Simulation summary

compound, symmetry, system, method, remark, result, measured
ordered Mg0.8Zn0.2O, I4/m, +1.5% biaxial strain in the (100) plane, PET-MAD-S 1.6 (machine-learned potential), -, Tr(κL)/3 at 300 K 12.23 W/m·K; κph(300 K) perpendicular to the c axis 11.80 W/m·K; c-axis lattice thermal conductivity at 300 K 13.11 W/m·K; lattice thermal conductivity (κxx + κyy + κzz)/3 at 300 K with one isotope per element 12.52 W/m·K, -
GaB2P3, P3m1, -, PET-OMAD-S (machine-learned potential), doubtful: the cell isn't fully relaxed, Tr(κL)/3 at 300 K 64.67 W/m·K; κph(300 K) perpendicular to the c axis 78.35 W/m·K; c-axis lattice thermal conductivity at 300 K 37.30 W/m·K; lattice thermal conductivity (κxx + κyy + κzz)/3 at 300 K with one isotope per element 69.03 W/m·K, -
As2MgZn2, P-3m1, -, r2SCAN meta-GGA, doubtful, Tr(κL)/3 at 300 K 2.480 W/m·K; κph(300 K) perpendicular to the c axis 2.703 W/m·K; lattice thermal conductivity (κxx + κyy + κzz)/3 at 300 K with one isotope per element 2.492 W/m·K, -
GeO2, I4_1/amd, -, DFT (PBEsol), -, Tr(κL)/3 at 300 K 30.44 W/m·K; κph(300 K) perpendicular to the c axis 31.14 W/m·K; c-axis lattice thermal conductivity at 300 K 29.04 W/m·K; lattice thermal conductivity (κxx + κyy + κzz)/3 at 300 K with one isotope per element 31.35 W/m·K, "GeO2 (P42/mnm): thermal conductivity = 52.9 W/(m K) (film, 1100 nm, along c, 300 K, time-domain thermoreflectance)"
Al6BGaN8, F-43m, at 4.5 GPa, PET-MAD-S 1.6 (machine-learned potential), -, Tr(κL)/3 at 300 K 54.15 W/m·K; lattice thermal conductivity (κxx + κyy + κzz)/3 at 300 K with one isotope per element 55.86 W/m·K, -
In4MgO8Zn, F-43m, -2.25% uniaxial strain along [111], PET-OMAD-S (machine-learned potential), -, Tr(κL)/3 at 300 K 15.86 W/m·K; κph(300 K) perpendicular to the c axis 16.22 W/m·K; c-axis lattice thermal conductivity at 300 K 15.12 W/m·K; lattice thermal conductivity (κxx + κyy + κzz)/3 at 300 K with one isotope per element 15.97 W/m·K, -
tetragonal rutile O2Sn, -, -1% biaxial strain in the (110) plane, PET-OMat-S+D3(BJ) (machine-learned potential), -, Tr(κL)/3 at 300 K 40.39 W/m·K; κph(300 K) perpendicular to the c axis 33.41 W/m·K; c-axis lattice thermal conductivity at 300 K 54.36 W/m·K; lattice thermal conductivity (κxx + κyy + κzz)/3 at 300 K with one isotope per element 42.74 W/m·K, "unstrained O2Sn (P42/mnm): thermal conductivity = 0.295 W/(cm K) (ceramic, 338.2 K, 98 wt% O2Sn, bulk density 6.5 g/cm3), thermal conductivity = 98 W/(m K) (along c, 300 K); unstrained O2Sn (rutile, P42/mnm): thermal conductivity = 55 W/(m K) (in the basal plane)"
Al6PAs5, C222, +1.5% biaxial strain in the (001) plane, PET-MAD-S 1.6 (machine-learned potential), -, Tr(κL)/3 at 300 K 49.30 W/m·K; lattice thermal conductivity (κxx + κyy + κzz)/3 at 300 K with one isotope per element 49.30 W/m·K, -
Ga3AlSb4, P-43m, at 4 GPa, r2SCAN meta-GGA, -, Tr(κL)/3 at 300 K 38.79 W/m·K; lattice thermal conductivity (κxx + κyy + κzz)/3 at 300 K with one isotope per element 40.04 W/m·K, -
MgZnSe2, P-4m2, at 4 GPa, r2SCAN meta-GGA, -, Tr(κL)/3 at 300 K 14.11 W/m·K; κph(300 K) perpendicular to the c axis 15.22 W/m·K; c-axis lattice thermal conductivity at 300 K 11.91 W/m·K; lattice thermal conductivity (κxx + κyy + κzz)/3 at 300 K with one isotope per element 14.84 W/m·K, -
Al2As3B, P3m1, +1% uniaxial strain along [0001], PET-OMAD-S (machine-learned potential), -, Tr(κL)/3 at 300 K 29.80 W/m·K; κph(300 K) perpendicular to the c axis 31.92 W/m·K; c-axis lattice thermal conductivity at 300 K 25.55 W/m·K; lattice thermal conductivity (κxx + κyy + κzz)/3 at 300 K with one isotope per element 29.97 W/m·K, -
ordered ZnS0.5Se0.5, P3m1, -, PET-OMAD-S (machine-learned potential), -, Tr(κL)/3 at 300 K 16.79 W/m·K; κph(300 K) perpendicular to the c axis 17.76 W/m·K; c-axis lattice thermal conductivity at 300 K 14.83 W/m·K; lattice thermal conductivity (κxx + κyy + κzz)/3 at 300 K with one isotope per element 17.56 W/m·K, -
In2AlAs3, Cmc21, -, PET-OMAD-S (machine-learned potential), -, Tr(κL)/3 at 300 K 10.33 W/m·K; lattice thermal conductivity (κxx + κyy + κzz)/3 at 300 K with one isotope per element 10.34 W/m·K, -
CdMgSSe, P3m1, at 3 GPa, PET-OMAD-S (machine-learned potential), -, Tr(κL)/3 at 300 K 4.918 W/m·K; κph(300 K) perpendicular to the c axis 5.210 W/m·K; c-axis lattice thermal conductivity at 300 K 4.334 W/m·K; lattice thermal conductivity (κxx + κyy + κzz)/3 at 300 K with one isotope per element 5.011 W/m·K, -
MgO3Si, R32, at 2 GPa, PET-OMAD-S (machine-learned potential), -, Tr(κL)/3 at 300 K 17.46 W/m·K; κph(300 K) perpendicular to the c axis 15.07 W/m·K; c-axis lattice thermal conductivity at 300 K 22.24 W/m·K; lattice thermal conductivity (κxx + κyy + κzz)/3 at 300 K with one isotope per element 17.67 W/m·K, "MgO3Si (enstatite, Pbca) at ambient pressure: thermal conductivity = 4.47 W/(m K) (293 K)"
InGaO3, R32, -, PET-MAD-S 1.6+D3(BJ) (machine-learned potential), -, Tr(κL)/3 at 300 K 10.36 W/m·K; κph(300 K) perpendicular to the c axis 10.62 W/m·K; c-axis lattice thermal conductivity at 300 K 9.857 W/m·K; lattice thermal conductivity (κxx + κyy + κzz)/3 at 300 K with one isotope per element 10.39 W/m·K, -
cinnabar-type HgSe, -, -, PET-OMat-S+D3(BJ) (machine-learned potential), doubtful, Tr(κL)/3 at 300 K 0.660 W/m·K; κph(300 K) perpendicular to the c axis 0.630 W/m·K; c-axis lattice thermal conductivity at 300 K 0.720 W/m·K; lattice thermal conductivity (κxx + κyy + κzz)/3 at 300 K with one isotope per element 0.663 W/m·K, "HgSe (F-43m): thermal conductivity = 0.01 W/(cm K) (300 K, lattice part), thermal conductivity = 1 W/(m K) (300 K)"
O2Ti-II, Pbcn, -, PET-OMat-S (machine-learned potential), -, Tr(κL)/3 at 300 K 5.394 W/m·K; lattice thermal conductivity (κxx + κyy + κzz)/3 at 300 K with one isotope per element 5.410 W/m·K, "O2Ti (rutile, P42/mnm): thermal conductivity = 8.3 W/(m K) (298 K, orientation average from single-crystal values)"
MgSSeZn, Pmm2, -, PET-MAD-S 1.6 (machine-learned potential), -, Tr(κL)/3 at 300 K 17.41 W/m·K; lattice thermal conductivity (κxx + κyy + κzz)/3 at 300 K with one isotope per element 18.54 W/m·K, -
alpha-GaN, -, +2% biaxial strain in the (11-20) plane, PET-MAD-S 1.6 (machine-learned potential), -, Tr(κL)/3 at 300 K 174.5 W/m·K; κph(300 K) perpendicular to the c axis 177.9 W/m·K; c-axis lattice thermal conductivity at 300 K 167.7 W/m·K; lattice thermal conductivity (κxx + κyy + κzz)/3 at 300 K with one isotope per element 234.7 W/m·K, "GaN (P63mc): thermal conductivity = 2 W/(cm K) (single crystal, 1e+18 carriers per cm³, in the basal plane, 298 K, n-type, laser flash); unstrained GaN (P63mc): thermal conductivity = 200 W/(m K) (along c); unstrained GaN (wurtzite, P63mc): thermal conductivity = 2.25 W/(cm K) (300 K)"
ordered Mg0.5Zn0.5S, P3m1, -, r2SCAN meta-GGA, -, Tr(κL)/3 at 300 K 16.91 W/m·K; κph(300 K) perpendicular to the c axis 18.27 W/m·K; c-axis lattice thermal conductivity at 300 K 14.20 W/m·K; lattice thermal conductivity (κxx + κyy + κzz)/3 at 300 K with one isotope per element 17.67 W/m·K, -
Al2BGaN4, I-42m, at 3 GPa, PET-MAD-S 1.6 (machine-learned potential), -, Tr(κL)/3 at 300 K 75.33 W/m·K; κph(300 K) perpendicular to the c axis 80.50 W/m·K; c-axis lattice thermal conductivity at 300 K 64.98 W/m·K; lattice thermal conductivity (κxx + κyy + κzz)/3 at 300 K with one isotope per element 78.85 W/m·K, -
In2GaN3, P-3m1, -2% biaxial strain in the (0001) plane, PET-OMat-S+D3(BJ) (machine-learned potential), -, Tr(κL)/3 at 300 K 6.862 W/m·K; κph(300 K) perpendicular to the c axis 6.551 W/m·K; c-axis lattice thermal conductivity at 300 K 7.485 W/m·K; lattice thermal conductivity (κxx + κyy + κzz)/3 at 300 K with one isotope per element 6.876 W/m·K, -
HfO4Si, P4/nbm, -, r2SCAN meta-GGA, doubtful: two programs disagree under PBEsol, Tr(κL)/3 at 300 K 15.10 W/m·K; κph(300 K) perpendicular to the c axis 13.29 W/m·K; c-axis lattice thermal conductivity at 300 K 18.73 W/m·K; lattice thermal conductivity (κxx + κyy + κzz)/3 at 300 K with one isotope per element 15.25 W/m·K, "HfO4Si (I41/amd): thermal conductivity = 11 W/(m K) (polycrystal, 295 K), thermal conductivity = 13.3 W/(m K) (polycrystal, 97.6% dense, 303 K, laser flash and hot disk)"